Computed values

Within Stillinger-Weber (force field), Cd5SSeTe3 in R3m (remark: without LO-TO splitting) is found to have a highest zone-center phonon of 338 cm-1. CO<sub>2</sub> in Pbcn (under biaxial strain of -1.5% in the (100) plane) was studied in r²SCAN+D3(BJ), where its lowest optical phonon at the zone centre (negative if imaginary) equals -25.80 cm⁻¹. Within r²SCAN+D4, C12H14N4O6Zn in P-1 is found to have an electron effective mass of 1.77 m_e. Within DFT-r2SCAN, RbSc<sub>5</sub>Te<sub>4</sub>Se<sub>4</sub> in Cm is found to have a lattice constant a of 20.79 Å, a lattice constant b of 4.037 Å, a lattice constant c of 10.09 Å, a density of 4.626 g/cm³, a mean distance to the nearest neighbour of 2.821 Å and a β of the conventional cell of 105.5 °. Within r²SCAN+rVV10, Mg<sub>4</sub>Sc<sub>5</sub>Ni in P4/mmm ([001] axis strained uniaxially by -1%) is found to have a density of states within about 0.2 eV of the Fermi level of 0.840 states/eV per atom, an energy relative to the unstrained cell of 0.317 meV/atom and a uniaxial stress, positive in tension of -0.347 GPa. Zr2HfTaC2N2 in C2/m (on the lattice of Ti2HfTaC2N2) was studied in DFT-r2SCAN, where its calculated band gap equals 0.0 eV. C<sub>3</sub>F<sub>3</sub>BrN<sub>2</sub>S<sub>3</sub> in P2<sub>1</sub>/m (at the lattice parameters of C<sub>3</sub>H<sub>3</sub>BrN<sub>2</sub>S<sub>3</sub>) was studied in r²SCAN+D3(BJ)+SOC, where its calculated band gap equals 1.6 eV. Within MS0, CoPtRu2Al4 in P4mm is found to have a calculated band gap of 0.0 eV. Within DFT-PBEsol, PbCdSn<sub>4</sub>Te<sub>6</sub> in P2/m (at 6 GPa) is found to have a volume of 28 Å³/atom. Within PET-MAD-S 1.6 (machine-learned potential), Mg<sub>2</sub>Hg<sub>2</sub>SSe<sub>3</sub> in R3m (remark: without LO-TO splitting) is found to have a highest zone-center phonon of 347 cm-1. Within TM, C16H11ClO in P1 (remark: doubtful: it includes the strain energy of another functional's geometry) is found to have a formation energy of -0.1 eV/atom. Within DFT-PBEsol, Hf2Se in P63/mmc is found to have an elastic constant C33 of 270.3 GPa, an elastic constant C44 of 99.42 GPa, a Poisson's ratio (Hill average) of 0.253, a longitudinal speed of sound in a polycrystal of 4.370 km/s, a transverse speed of sound in a polycrystal of 2.512 km/s and an elastic Debye temperature of 304.6 K. Within DFT-r2SCAN, YPdSn<sub>2</sub> in P4/nmm is found to have a volume of 23 Å³/atom. Within r²SCAN+D3(BJ), C<sub>7</sub>H<sub>4</sub>Cl<sub>2</sub>Se in P2<sub>1</sub>/m (remark: doubtful) is found to have a hole mass (harmonic mean over directions) of 5.460 m_e. Within MACE-MPA-0 (machine-learned potential), CoFe in Pnma is found to have a formation energy of 0.1 eV/atom. Within MACE-MPA-0 (machine-learned potential), rock-salt InAs in Fm-3m (at 1 GPa) is found to have a longitudinal speed of sound in a polycrystal of 3.986 km/s, a transverse speed of sound in a polycrystal of 2.045 km/s and an elastic Debye temperature of 239.7 K. Experiment gives InAs (F-43m) at ambient pressure a longitudinal speed of sound of 4.28 km/s, a transverse speed of sound of 2.35 km/s and a Debye temperature of 249 K (bulk value). Mg4RhPd2Ag in R-3m was studied in DFT-PBEsol, where its volume equals 16 Å³/atom. ScNi<sub>2</sub>Al<sub>5</sub> in Immm was studied in DFT-PBEsol, where its density equals 4.002 g/cm³, its mean distance to the nearest neighbour equals 2.418 Å, its lattice constant a equals 3.784 Å, its lattice constant b equals 7.128 Å, its lattice constant c equals 9.146 Å and its mean distance from the Sc site to its 18 nearest neighbours equals 3.251 Å. Within DFT-r2SCAN, Y3CoGaS7 in P63 (spins alternating (0001) planes) is found to have a largest spin moment on one atom of 1.882 μB and an energy relative to the ferromagnetic start of 87.38 meV per Co atom. Within DFT-PBEsol, Na<sub>2</sub>TlInCl<sub>4</sub> in Imma (remark: doubtful) is found to have a hole mass (harmonic mean over directions) of 1.669 m_e. Cu<sub>2</sub>HgZrS<sub>2</sub>Te<sub>2</sub> in C2 was studied in DFT-r2SCAN, where its calculated band gap equals 0.4 eV. Within rev-vdW-DF2, hexagonal Ge<sub>2</sub>Sb<sub>2</sub>Te<sub>5</sub> (+1.5% shear, axes [1-100] and [0001]) is found to have an energy relative to the unstrained cell of 0.691 meV/atom and a shear stress of 0.482 GPa. CaAu<sub>4</sub>P<sub>2</sub> in R-3m was studied in PET-MAD-S 1.6 (machine-learned potential) (remark: without LO-TO splitting), where its highest zone-center phonon equals 224 cm-1. ZrSiS in P4/nmm (-3% biaxial strain in the (110) plane) was studied in DFT-r2SCAN, where its lattice constant a equals 3.528 Å, its lattice constant c equals 7.863 Å, its density equals 5.142 g/cm³, its mean distance to the nearest neighbour equals 2.533 Å, its shortest distance from Si to its first shell of neighbours equals 2.439 Å and its longest distance from Si to its first shell of neighbours equals 2.770 Å. In experiments on unstrained ZrSiS (P4/nmm), a = 3.544, c = 8.055 Å (diffraction). In experiments on unstrained ZrSiS (tetragonal, P4/nmm), the density is 4.96 g/cm³ (calculated from X-ray cell). Within MS1, Pb3SrTa2O9 in P-3m1 is found to have a formation energy of -2.2 eV/atom. Within DFT-HSE06, Pd<sub>8</sub>Sn<sub>2</sub>Bi in C2/m is found to have a calculated band gap of 0.0 eV. Within DFT-PBEsol, Ag<sub>2</sub>AuAl in P4/mmm is found to have a density of states within about 0.2 eV of the Fermi level of 0.288 states/eV per atom, a mean Fermi velocity of 9.383 10⁵ m/s, a shear modulus (Hill average) of 31.52 GPa, a Young's modulus (Hill average) of 87.37 GPa, an elastic constant C11 of 180.1 GPa and an elastic constant C12 of 90.26 GPa. Within rVV10, C6H4S4 in P21/c (at 6 GPa) is found to have a hole mass (harmonic mean over directions) of 1.423 m_e. CsSn<sub>2</sub>Br<sub>5</sub> in I4/mcm was studied in PBEsol+D3 (remark: doubtful), where its electron effective mass equals 0.39 m_e. ordered Si<sub>0.5</sub>Ge<sub>0.5</sub> in Pnnm was studied in SevenNet-0 (machine-learned potential), where its elastic Debye temperature equals 353.6 K. SnCl<sub>2</sub> in P-3m1 was studied in vdW-DF-cx, where its formation energy equals -1.3 eV/atom. In experiments on SnCl2 (Pnma), the formation enthalpy is -325 kJ/mol (298 K). Ba<sub>2</sub>PbS<sub>3</sub> in P-3m1 (17% unlike-species pairs, P3m1 ordering) was studied in DFT-HSE06, where its energy relative to the P-3m1 order with 33% unlike pairs equals 0.257 meV/atom.